First-principles data

r²SCAN+D3(BJ) run on trigonal V4Se7S [P3m1] (remark: doubtful: it includes the strain energy of another functional's geometry) finished: heat of formation = -0.86 eV/atom
LDA run on cubic Sr2RuH6(110) surface [Fm-3m], d_slab = 10.6 Å finished: conduction band minimum below the vacuum level = 2.34 eV
optB88-vdW run on BaAuGa2, thin (001)-oriented layer, ~14 Å thick, indexed on the ordered crystal's axes finished: work function = 3.48 eV
GGA-PBEsol run on A15 Mo3Sn [Pm-3n], Al substituting for Sn, 1 in 8 finished: D(E) averaged from about 0.4 eV below to about 0.4 eV above E_F = 0.561 states/eV per atom
HSE run on orthorhombic Y4Pd3Ge [Pmm2], neutral Ge vacancy, 32 atoms/cell finished: D(E) averaged from about 0.4 eV below to about 0.4 eV above E_F = 0.548 states/eV per atom
r²SCAN run on Mo2Ru3Si3Ge2 [P2/m] finished: a = 6.752 Å, b = 2.934 Å, c = 6.792 Å
PET-OMat-S (machine-learned potential) run on tetragonal Hf8Al(001) surface [I4/mmm], d_slab = 6.4 Å finished: γ_surf = 1.62 J/m2
HSE06+D3 run on monoclinic WMoS2Se2 [C2/m], freestanding sheet, 2 layers thick finished: theoretical bandgap energy = 2.06 eV; vs lab value: WMoS2Se2 (alloy, P63/mmc): optical gap 1.74 eV (nanostructure, UV-Vis absorbance)
GGA-PBEsol run on tetragonal V5GaGe2 [I4/mcm] finished: minimum optical phonon frequency ω_min at the Γ point (imaginary modes negative) = 50.25 1/cm
r²SCAN run on tetragonal perovskite PbTiO3, Pb-site Fe, substituted fraction x = 1/8 (remark: doubtful: the run may have ended in a false, metastable or unconverged electronic or spin state) finished: substitutional energy = 1.58 eV
r²SCAN+D3(BJ) run on trigonal KMgSbCl6(11-20) surface [P312], d_slab = 10.0 Å finished: ionization energy = 7.22 eV
MACE-MPA-0 (machine-learned potential) run on triclinic Mg4As3P5 [P1] finished: bulk modulus B = 55 GPa
MACE-MPA-0 (machine-learned potential) run on trigonal CsMnBiCl6(11-20) surface [P312], d_slab = 10.2 Å finished: γ_surf = 0.16 J/m2
HSE run on tetragonal Gd2AgZn [P4/mmm] finished: theoretical bandgap energy = 0.00 eV
HSE run on trigonal NbS [P-3m1], Nb-site Hf, substituted fraction x = 1/18 finished: D(E) averaged from about 0.4 eV below to about 0.4 eV above E_F = 0.482 states/eV per atom
WC run on tetragonal Cs2TaOCl5 [I4mm], neutral O vacancy, 36 atoms per supercell, pure elements as reference (remark: doubtful: it includes the strain energy of another functional's geometry) finished: formation energy E_f = 5.48 eV
GGA-PBEsol run on monoclinic NaVF4(001) surface [P21/c], d_slab = 3.7 Å finished: ionization energy = 3.73 eV
PET-MAD-S 1.6 (machine-learned potential) run on RhZn8 [I4/mmm] (remark: doubtful: it relaxed to a cell whose proportions differ from the given one's by over 8%) finished: bulk modulus B = 99 GPa
r²SCAN+D4 run on orthorhombic CsRbAuP(010) surface [Ama2], d_slab = 15.2 Å finished: theoretical bandgap energy = 0.00 eV
HSE run on tetragonal AgZn2AlSe4 [I-42m], Se-site Br, substituted fraction x = 1/16 finished: theoretical maximum bandgap in the neighbourhood of the Fermi energy = 2.067 eV, theoretical occupied-unoccupied gap = 0.000 eV
DD-PBE0 run on rhombohedral HfSeH2 [R3m], neutral H vacancy (site 2 of 2), 32 atoms/cell finished: theoretical occupied-unoccupied gap = 0.000 eV
GGA-PBEsol run on YHf2N3 [P-3m1], (11-20) surface, 4.9 Å film finished: γ_surf = 2.93 J/m2
r²SCAN run on orthorhombic SrPb2Te2Se [Immm] finished: bulk modulus B = 42 GPa
HSE run on rhombohedral Mo2O3(10-11) surface [R-3c], d_slab = 9.7 Å finished: D(E) averaged from about 0.2 eV below to about 0.2 eV above E_F = 0.238 states/eV per atom